{"formula": "CuKS3U", "sg": "Cmcm, No. 63", "case": "uniaxial strain ε = +1% along [001]", "xc": "DFT-PBEsol", "lattice constant a [Å]": 3.877, "lattice constant b [Å]": 13.83, "lattice constant c [Å]": 10.21, "density [g/cm³]": 5.301, "mean distance to the nearest neighbour [Å]": 2.506, "shortest distance from Cu to its first shell of neighbours [Å]": 2.282, "experiment": "CuKS3U (Cmcm): a = 3.971 Å (single crystal, 293 K, single-crystal X-ray diffraction, on the paper's own axes)"}
{"formula": "AuGa6La", "sg": "P4/mmm, No. 123", "xc": "DFT-r2SCAN", "lattice constant a [Å]": 4.516, "lattice constant c [Å]": 7.713, "density [g/cm³]": 7.962, "mean distance to the nearest neighbour [Å]": 2.654, "shortest distance from La to its first shell of neighbours [Å]": 3.363, "longest distance from La to its first shell of neighbours [Å]": 3.416}
{"formula": "C16H10ZnN4O2", "sg": "P-1, No. 2", "xc": "r²SCAN+D3(BJ)", "lattice constant a [Å]": 3.759, "lattice constant b [Å]": 8.431, "lattice constant c [Å]": 10.41, "density [g/cm³]": 1.841, "mean distance to the nearest neighbour [Å]": 1.196, "shortest distance from C to its first shell of neighbours [Å]": 1.081}
{"formula": "BaSb3", "sg": "P21/c", "case": "-2.4% biaxial strain in the (001) plane", "xc": "DFT-HSE06", "lattice constant a [Å]": 6.943, "lattice constant b [Å]": 8.047, "lattice constant c [Å]": 10.59, "density [g/cm³]": 5.828, "mean distance to the nearest neighbour [Å]": 2.991, "shortest distance from Ba to its first shell of neighbours [Å]": 3.517}